α-AgGaO2: theory against experiment

Band gap: calculated: mTASK 1.54 eV; PBE0 2.74 eV; rev-vdW-DF2 0.62 eV; GW (G0W0 from r²SCAN) 2.13 eV; HSEsol 2.08 eV; PBEsol 0.65 eV; r2SCAN 1.10 eV; OFR2 0.71 eV; LDA 0.65 eV; evGW@r²SCAN 2.36 eV; GW (G0W0 from PBEsol) 1.71 eV; HSE06 2.03 eV; GW (G0W0 from HSE06) 2.43 eV; DD-PBE0 2.14 eV | measured: 2.5 eV (3-layer polytype, powder, diffuse reflectance); 2.38 eV (α, delafossite)
Bulk modulus: calculated: PBEsol 155.8 GPa; r2SCAN 160 GPa; RPA, on the r²SCAN structure 152 GPa; PET-MAD, Reuss's bound at 300 K, on a structure that the potential relaxed and DFT didn't 141 GPa; RPBE 122 GPa; SCAN 161 GPa; revPBE 126 GPa; r²SCANh 165 GPa; optB88-vdW 139.8 GPa; LDA 170.7 GPa; PBE 136 GPa; HSE06 156 GPa; PBE0 157 GPa; r²SCAN+rVV10 166 GPa | measured: 169 GPa (3-layer polytype, powder, synchrotron XRD to 9.7 GPa)
Highest zone-center phonon (calculated without LO-TO splitting): calculated: PBEsol 652.8 cm⁻¹; r²SCANh 685 cm⁻¹; vdW-DF-cx 653.6 cm⁻¹; PET-OMat-S+D3(BJ) (machine-learned potential) 637.8 cm⁻¹; PET-OMAD-S (machine-learned potential) 639.9 cm⁻¹; HSE06 675.1 cm⁻¹; PET-OMAD-S+D3(BJ) (machine-learned potential) 659 cm⁻¹; LDA 674.9 cm⁻¹; r2SCAN 668.2 cm⁻¹ | measured: 674 cm⁻¹ (3-layer polytype, powder, Raman)
Lattice constant c: calculated: optB88-vdW 18.75 Å; vdW-DF2 19.17 Å; BLYP 18.98 Å; PBEsol 18.52 Å; PBE0 18.55 Å; BEEF-vdW 18.94 Å; revPBE+D3 18.73 Å; r2SCAN 18.63 Å; PBE+D3 18.69 Å; LDA 18.32 Å; optB86b-vdW 18.68 Å; HSE06 18.56 Å; MS2 18.62 Å; revPBE 18.92 Å | measured: 18.555 Å (3-layer polytype, powder XRD); 18.534 Å (3-layer polytype, powder); 18.523 Å (3-layer polytype, powder XRD)
Lattice constant a: calculated: AM05 2.992 Å; revPBE 3.06 Å; LDA 2.949 Å; vdW-DF-cx 2.992 Å; PBE0 2.997 Å; PBE 3.034 Å; vdW-DF3-opt2 3.007 Å; r²SCAN0 2.968 Å; BLYP 3.078 Å; HSE06 2.997 Å; PBE+D3 3.003 Å; r2SCAN 2.991 Å; PBEsol 2.987 Å; r²SCAN+D4 2.972 Å | measured: 2.989 Å (3-layer polytype, powder); 2.991 Å (3-layer polytype, powder XRD); 2.989 Å (3-layer polytype, powder XRD)